Simulation summary

crystal & space group & case & expt. & functional & remark & cell volume per atom [Å³ per atom] \\
\hline
N1 Se1 Ta1 & P2$_1$/c, no. 14 & uniaxial strain ∥ [010]: -1.6% & - & GGA-PBEsol & - & 14.3 \\
Bi1 I2 Sb1 Se2 & Pmn2$_1$, no. 31 & (010) plane strained biaxially by -0.75% & - & PBE+D3(BJ) & - & 31.0 \\
Ge1 S2 Se2 Si1 & P1, no. 1 & P1 chemical order, 58% hetero-pairs & - & PET-OMAD-S (machine-learned potential) & - & 24.4 \\
BaSrTi2O6 & P4/mmm & +3.6% biaxial strain in the (110) plane & - & rigid-ion Morse (force field) & - & 12.9 \\
Ag2 Al1 Co2 Ga1 O6 & Pmm2, no. 25 & (001) plane strained biaxially by -1.2% & - & CHGNet 0.3.0 (machine-learned potential) & not the ground state; doubtful: it relaxed to a cell whose proportions differ from the given one's by over 8% & 11.9 \\
beta-InGaO$_3$ & - & (001) plane strained biaxially by -0.8% & unstrained InGaO3 (P63/mmc): volume = 11.42 Å³/atom (diffraction) & PET-OMAD-S (machine-learned potential) & - & 12.3 \\
Ca1 Co2 O4 Sr1 & I4/mmm, no. 139 & (110) plane strained biaxially by -0.75% & - & rigid-ion Morse (force field) & doubtful: it relaxed to a cell whose proportions differ from the given one's by over 8% & 13.0 \\
trigonal Te & P3$_1$21, no. 152 & external pressure of 2 GPa & Te (P3121) at ambient pressure: volume = 33.99 Å³/atom (diffraction) & LDA & - & 29.8 \\
Hf2 S7 Se1 Sn2 & Cm, no. 8 & (001) plane strained biaxially by +1% & - & GGA-PBEsol & - & 23.5 \\
Co1 Cu1 Li4 O4 & P2/m, no. 10 & (001) plane strained biaxially by +0.5% & - & GGA-PBE & - & 9.6 \\
Mo1 Nb1 Si6 Ta1 & P222$_1$, no. 17 & P2221 chemical order, 0% hetero-pairs & - & GGA-PBEsol & - & 14.0 \\
C5 Ge1 Si4 Sn2 & P3m1, no. 156 & (10$\bar{1}$0) plane strained biaxially by +1.2% & - & GGA-PBEsol & - & 13.9 \\